Simulation summary

formula	space group	case	experiment	functional	result
Co4Ni3Pd	P2/m	-	-	MACE-MPA-0 (machine-learned potential)	K_0 207 GPa
B6As	R-3m	-	band gap 3.47 eV (0 K, photoluminescence at 8-294 K)	PBEsol+D3(BJ)	calculated bandgap 2.62 eV
C12H8O4S4	C222_1	(001) in-plane biaxial strain of +1.2%	C12H8O4S4 (C2221): a = 3.999, b = 29.96, c = 10.493 Å (293 K, diffraction, on the paper's own axes)	r2SCAN+D3(BJ)	a-axis length 3.984 Å; unit-cell parameter b 30.12 Å; lattice parameter c 10.21 Å; mass density 1.868 g/cc; average nearest-neighbor distance 1.263 Å; minimum first-shell distance around O 0.973 Å
FeTi4	I4/m	-	-	PBEsol	formation energy from the elements -0.17 eV/atom
S3Sr	Aea2	(001) in-plane biaxial strain of +2.4%	-	r2SCAN	direction-averaged hole mass m_h (harmonic mean) 0.746 m₀; strain energy E_s 5.060 meV/atom; direction-averaged in-plane stress σ_ip (positive for tension) 1.412 GPa
AlLaNi	C2/m	-	-	HISS+SOC	density of states within about 0.2 eV of the Fermi energy 0.358 states/eV per atom
Dy3Ag3Si2Ge	P-62m	-	-	PBEsol	atomic volume 19.7 Å^3/atom
YTaO4	P2/c	on the lattice of TiTaO4	unstrained YTaO4 (C2/c): optical gap 5.0 eV (single crystal, absorption edge from Tauc plots of polarized transmittance)	PBEsol	calculated min. direct gap 4.079 eV